Simulation summary

HCl (space group P63/m) | PBE+D3 | net spin moment 0.00 μB/atom
orthorhombic intermetallic Ca2Pt3 (space group Immm) | r2SCAN meta-GGA | net spin moment 0.00 μB/atom
CsAlSe2 (space group C2/c) | r2SCAN+rVV10 | maximum zone-center phonon frequency without the nonanalytic correction 443 cm^-1 | wavenumber of the most intense Raman band in the 120–400 cm⁻¹ region 214 cm^-1 | absolute Raman efficiency of the dominant line in the 120–400 cm⁻¹ window 379.0 10⁻⁹ per cm and steradian | total Raman dS/dΩ (non-LO modes, 120–400 cm⁻¹) 440.5 10⁻⁹ per cm and steradian | peak area of the strongest Raman mode in the 120–400 cm⁻¹ region normalized to the area of the entire spectrum 47 %
trigonal Zr5P3Te4 (space group P-3m1) | r2SCAN+rVV10 | formation energy from the elements -1.33 eV per atom
triclinic Ga2Te11(NH2)2 (space group P1) | r2SCAN+rVV10 | net spin moment 0.00 μB/atom
tetragonal LaNi2B2C2 (space group I4/mmm) | DFT (PBE) | net spin moment 0.00 μB/atom
PdPb (space group Pm-3m) | DFT (PBEsol) | atomic volume 19.9 A^3/atom
Pb3MgNb2O9 (space group Cmmm) | r2SCAN meta-GGA | ion-clamped dielectric constant 6.51 | lowest optical phonon frequency at Γ -173 cm^-1 | highest phonon frequency at Γ with the non-analytical term correction 833 cm^-1; vs measured: Pb3MgNb2O9 (cubic perovskite (average), B-site disordered relaxor, Pm-3m): electronic permittivity = 5.83 (single crystal, fit of IR reflectivity)
cubic RbTeO3 (space group Fm-3m) | r2SCAN meta-GGA | theoretical density 6.17 g/cm^3 | formation energy ΔEcp relative to the most competing phases 138 meV per atom | cohesive energy Ec 3.58 eV per atom
monoclinic calcium silicon nitride (space group Cc) | r2SCAN meta-GGA | net spin moment 0.00 μB/atom
monoclinic LiSbS2 (space group Cc) | r2SCAN+rVV10 | atomic volume 21.1 A^3/atom
SrCaSi2P4 (space group I-4) | r2SCAN meta-GGA | formation energy from the elements -0.81 eV per atom